Calculated properties

Compound & Symmetry & System & Theory & Remark & Result & lab value \\
\hline
Hf3SiO8 & I-42m & - & DFT (PBEsol) & - & calculated density 9.229 g/cc; avg. NN distance rNN 1.879 Å; unit cell dimension a 4.912 Å; lattice constant c 10.31 Å; average distance from the Si site to its 4 nearest neighbors 1.673 Å & - \\
cuprite copper(I) oxide & - & ε_biax = +0.75% in the (001) plane & DFT (PBEsol) & - & calculated density 6.260 g/cc; avg. NN distance rNN 1.834 Å; shortest Cu–neighbor distance in the first coordination shell 1.834 Å; d_max from Cu to its first coordination shell 1.834 Å; strain perpendicular to the (001) plane -1.340 % & unstrained Cu2O (Pn-3m): density 6 g/cm³ (293 to 298 K) \\
CaCdAsBr & Pmm2 & at 2 GPa & DFT (PBE) & - & calculated density 5.035 g/cc; avg. NN distance rNN 2.888 Å; shortest Cd–neighbor distance in the first coordination shell 2.887 Å; d_max from Cd to its first coordination shell 2.887 Å; volume change -30.64 % & - \\
PbB2SiO6 & R-3 & - & DFT (PBEsol) & - & calculated density 5.652 g/cc; avg. NN distance rNN 1.538 Å; unit cell dimension a 4.705 Å; lattice constant c 16.22 Å; average distance from the Si site to its 6 nearest neighbors 1.789 Å & - \\
iron(II) selenide (FeSe) & Fm-3m & - & rev-vdW-DF2 & not the ground state & calculated density 6.840 g/cc; avg. NN distance rNN 2.539 Å; unit cell dimension a 5.078 Å; shortest interatomic distance involving Fe 2.539 Å & FeSe (P4/nmm): density 6.7 g/cm³ (300 K) \\
Ba3ZrPb2O9 & P-3m1 & - & DFT (PBEsol) & - & calculated density 7.704 g/cc; avg. NN distance rNN 2.276 Å; unit cell dimension a 5.997 Å; lattice constant c 7.347 Å; average distance from the Pb site to its 6 nearest neighbors 2.146 Å & - \\
rocksalt silver(I) fluoride & - & -2.4% axial strain in the [001] direction & DFT-LDA & - & calculated density 7.696 g/cc; avg. NN distance rNN 2.337 Å; shortest F–neighbor distance in the first coordination shell 2.337 Å; d_max from F to its first coordination shell 2.420 Å; strain averaged over the two transverse directions 1.099 % & unstrained AgF (Fm-3m): density 7.076 g/cm³ (293 K) \\
GeSc2S4 & I-4m2 & - & DFT (PBE) & - & calculated density 3.316 g/cc; avg. NN distance rNN 2.560 Å; unit cell dimension a 5.263 Å; lattice constant c 10.52 Å; mean first-shell distance ⟨R⟩ for the S site 2.623 Å & - \\
CuRu & Pm-3m & - & DFT (PBE) & - & calculated density 10.55 g/cc; avg. NN distance rNN 2.562 Å; unit cell dimension a 2.959 Å; average distance from the Cu site to its 8 nearest neighbors 2.562 Å & - \\
KTO (KTaO3) & Pm-3m & ε_biax = +1% in the (001) plane & DFT (PBE) & - & calculated density 6.697 g/cc; avg. NN distance rNN 2.188 Å; shortest Ta–neighbor distance in the first coordination shell 2.007 Å; d_max from Ta to its first coordination shell 2.034 Å; strain perpendicular to the (001) plane -0.352 % & unstrained KTaO3 (cubic perovskite, Pm-3m): density 7.012 g/cm³ \\
Ga4Se3S & P3m1 & - & PBE+D3(BJ) & - & calculated density 4.780 g/cc; avg. NN distance rNN 2.435 Å; unit cell dimension a 3.727 Å; lattice constant c 15.82 Å; average distance from the Ga site to its 4 nearest neighbors 2.443 Å & - \\
TaTiIr4 & F-43m & - & DFT (PBEsol) & - & calculated density 17.67 g/cc; avg. NN distance rNN 2.693 Å; unit cell dimension a 7.211 Å; average distance from the Ta site to its 16 nearest neighbors 3.023 Å & - \\
PtAg3 & Pm-3m & - & DFT (PBEsol) & - & calculated density 13.37 g/cc; avg. NN distance rNN 2.835 Å; unit cell dimension a 4.009 Å; average distance from the Ag site to its 12 nearest neighbors 2.835 Å & - \\
HfNbC2 & P4/mmm & - & DFT (PBE) & - & calculated density 10.35 g/cc; avg. NN distance rNN 2.272 Å; unit cell dimension a 3.230 Å; lattice constant c 4.545 Å; average distance from the Hf site to its 6 nearest neighbors 2.280 Å & - \\
baddeleyite titania & - & - & DFT (r2SCAN) & - & calculated density 4.556 g/cc; avg. NN distance rNN 1.919 Å; unit cell dimension a 4.810 Å; b-axis length 4.877 Å; lattice constant c 5.037 Å; interaxial angle β in the conventional cell 99.85 ° & density 4.72 g/cm³ (akaogiite) \\
MgMnSe2 & P-3m1 & - & DFT (PBE) & not the ground state & calculated density 4.767 g/cc; avg. NN distance rNN 2.738 Å; unit cell dimension a 3.864 Å; lattice constant c 6.391 Å; average distance from the Se site to its 6 nearest neighbors 2.744 Å & - \\
cubic zirconium dioxide & Fm-3m & - & DFT (PBEsol) & - & calculated density 6.290 g/cc; avg. NN distance rNN 2.194 Å; unit cell dimension a 5.067 Å; shortest interatomic distance involving Zr 2.194 Å & density 5.89 g/cm³ (cubic, single crystal), a = 5.143 Å (diffraction) \\
BaFeF4 & Cmc21 & ferromagnetic (001) sheets with alternating magnetization & DFT (PBE) & - & calculated density 4.674 g/cc; avg. NN distance rNN 2.151 Å & BaFeF4 (Cmc21): density 4.74 g/cm³ \\
Rb2PtC2 & P-3m1 & - & DFT (PBE) & - & calculated density 4.762 g/cc; avg. NN distance rNN 2.190 Å; unit cell dimension a 5.481 Å; lattice constant c 5.228 Å; average distance from the Rb site to its 3 nearest neighbors 3.210 Å & a = 5.369, c = 5.224 Å (diffraction) \\
sulphur (S) & P3121 & - & PBE+D3(BJ) & - & calculated density 2.283 g/cc; avg. NN distance rNN 2.088 Å; unit cell dimension a 4.269 Å; lattice constant c 4.432 Å; shortest interatomic distance involving S 2.088 Å & S (phase not stated): density 2 g/cm³ (293 K, roll sulfur) \\
MgZnS2 & P-4m2 & - & DFT (PBEsol) & - & calculated density 3.062 g/cc; avg. NN distance rNN 2.362 Å; unit cell dimension a 3.884 Å; lattice constant c 5.531 Å; average distance from the S site to its 4 nearest neighbors 2.385 Å & - \\
K3RbSeO4 & R3m & - & DFT (PBE) & - & calculated density 2.692 g/cc; avg. NN distance rNN 2.187 Å; unit cell dimension a 7.760 Å; lattice constant c 12.27 Å; mean first-shell distance ⟨R⟩ for the O site 1.904 Å & - \\
CoCu2Ni & Cm & - & DFT (PBEsol) & - & calculated density 9.301 g/cc; avg. NN distance rNN 2.425 Å; unit cell dimension a 8.210 Å; b-axis length 2.471 Å; lattice constant c 4.364 Å; interaxial angle β in the conventional cell 99.31 ° & - \\
Fe2NiSi & F-43m & - & DFT (PBEsol) & - & calculated density 7.645 g/cc; avg. NN distance rNN 2.410 Å; unit cell dimension a 5.566 Å; average distance from the Fe site to its 12 nearest neighbors 2.534 Å & a = 5.671 Å (inverse Heusler, Hg2CuTi type, XRD refinement) \\
NbVMn & Imma & - & DFT (PBE) & - & calculated density 7.711 g/cc; avg. NN distance rNN 2.588 Å; unit cell dimension a 4.981 Å; b-axis length 5.011 Å; lattice constant c 6.859 Å; average distance from the Nb site to its 16 nearest neighbors 2.933 Å & - \\
InGa3O6 & R-3 & 12% unlike-species pairs, R-3 ordering & DFT (PBEsol) & - & calculated density 6.669 g/cc; avg. NN distance rNN 1.953 Å; unit cell dimension a 5.125 Å; lattice constant c 27.58 Å & - \\
CoSi & Fm-3m & - & DFT (PBEsol) & - & calculated density 5.850 g/cc; avg. NN distance rNN 2.311 Å; unit cell dimension a 4.623 Å; shortest interatomic distance involving Co 2.311 Å & CoSi (B20, P213): density 6.5 g/cm³ \\
Sn2SSe3 & P3m1 & - & PBE+D3(BJ) & - & calculated density 5.652 g/cc; avg. NN distance rNN 2.687 Å; unit cell dimension a 3.797 Å; lattice constant c 23.83 Å; average distance from the Sn site to its 6 nearest neighbors 2.694 Å & - \\
Hf3Zr3AlGe & R-3 & - & DFT (r2SCAN) & - & calculated density 9.198 g/cc; avg. NN distance rNN 2.801 Å; unit cell dimension a 7.741 Å; lattice constant c 18.97 Å; average distance from the Ge site to its 12 nearest neighbors 3.061 Å & - \\
Nb3TaCo12 & P4/mmm & - & DFT (PBE) & - & calculated density 10.12 g/cc; avg. NN distance rNN 2.566 Å; unit cell dimension a 7.263 Å; lattice constant c 3.629 Å; average distance from the Ta site to its 12 nearest neighbors 2.569 Å & - \\
Ti6AgAu & P4/mmm & 67% unlike-species pairs, P4/mmm ordering & DFT (PBE) & - & calculated density 7.213 g/cc; avg. NN distance rNN 2.884 Å & - \\
Ni2AuAg & C2/m & ferromagnetic (100) sheets with alternating magnetization & DFT (PBE) & - & calculated density 12.08 g/cc; avg. NN distance rNN 2.688 Å & - \\